First-principles data

When Te1 Tl1 (C2/c) is calculated with PBEsol, the lattice constant a is 14.23 Å, the lattice constant b is 12.86 Å and the lattice constant c is 6.074 Å.

We ran r2SCAN on C substituting for N in AgH3NBr (P21/m) (1 in 12) and found that its lattice constant a is 4.248 Å, its lattice constant b is 5.860 Å, its lattice constant c is 6.849 Å, its mean distance from the doped site to its 3 nearest neighbours is 1.084 Å and its change in volume per atom is -0.091 %.

We ran r2SCAN+D3(BJ) on a Na-on-Ta substitution (site 2 of 2) in 4Hb-TaS2 (P6_3/mmc) (1 out of 12) and found that its lattice constant a is 3.385 Å, its lattice constant c is 23.46 Å, its mean distance from the doped site to its 6 nearest neighbours is 2.674 Å and its change in volume per atom is 1.333 %.

When Mg1 O6 Zn5 (P-4m2) is calculated with r2SCAN, the lattice constant a is 3.227 Å and the lattice constant c is 13.60 Å.

We ran r2SCAN on Al2 As1 Ga4 P5 (P3m1) and found that its lattice constant a is 3.872 Å and its lattice constant c is 19.15 Å.

When Sn substituting for Ga (site 2 of 2) in Ga3Al2As5 (Cm) (1 in 9) is calculated with r2SCAN, the lattice constant a is 6.990 Å, the lattice constant b is 20.23 Å, the lattice constant c is 4.043 Å, the mean distance from the doped site to its 4 nearest neighbours is 2.659 Å and the change in volume per atom is 2.659 %.

When a Li-on-Na substitution in Cl6 Fr2 Na1 Tl1 (Fm-3m) (1 out of 4) is calculated with r2SCAN, the lattice constant a is 10.70 Å, the mean distance from the doped site to its 6 nearest neighbours is 2.705 Å and the change in volume per atom is -1.479 %.

We ran HSE06 on monoclinic Y2O3 and found that its lattice constant a is 13.94 Å, its lattice constant b is 3.480 Å and its lattice constant c is 8.593 Å. Experiment gives Y2O3 (C2/m) a = 13.892, b = 3.494, c = 8.614 Å (synchrotron powder XRD, on the paper's own axes).